Calculated properties

With r2SCAN+rVV10, we obtain for Al2Si2O7 [No. 15] (remark: without LO-TO splitting) a highest phonon wavenumber at q = 0 (without LO–TO splitting) of 1135 cm^-1.

With r2SCAN meta-GGA, we obtain for NaGe3P3 [No. 26] (remark: without LO-TO splitting) a highest phonon wavenumber at q = 0 (without LO–TO splitting) of 400 cm^-1.

Calculations on phenacite (beryllium silicate) with r2SCAN+rVV10 (remark: without LO-TO splitting) yield a highest phonon wavenumber at q = 0 (without LO–TO splitting) of 1035 cm^-1.

With r2SCAN meta-GGA, we obtain for aluminum tetraoxycarbide (Al4CO4) [No. 36] (remark: without LO-TO splitting) a highest phonon wavenumber at q = 0 (without LO–TO splitting) of 919 cm^-1.

Calculations on Ca5Te4S [No. 71] with r2SCAN meta-GGA (remark: without LO-TO splitting) yield a highest phonon wavenumber at q = 0 (without LO–TO splitting) of 242 cm^-1.

Calculations on Al2Si2O5(OH)4 [No. 1] with r2SCAN+rVV10 (remark: without LO-TO splitting) yield a highest phonon wavenumber at q = 0 (without LO–TO splitting) of 3814 cm^-1. Experimentally, it has a highest zone-centre phonon of 3684 cm⁻¹ (powder, Raman).

With r2SCAN+rVV10, we obtain for MgAlO(PO4) [No. 14] (remark: without LO-TO splitting) a highest phonon wavenumber at q = 0 (without LO–TO splitting) of 1181 cm^-1.

Calculations on SiPN3 [P21] with r2SCAN+rVV10 (remark: without LO-TO splitting) yield a highest phonon wavenumber at q = 0 (without LO–TO splitting) of 1329 cm^-1.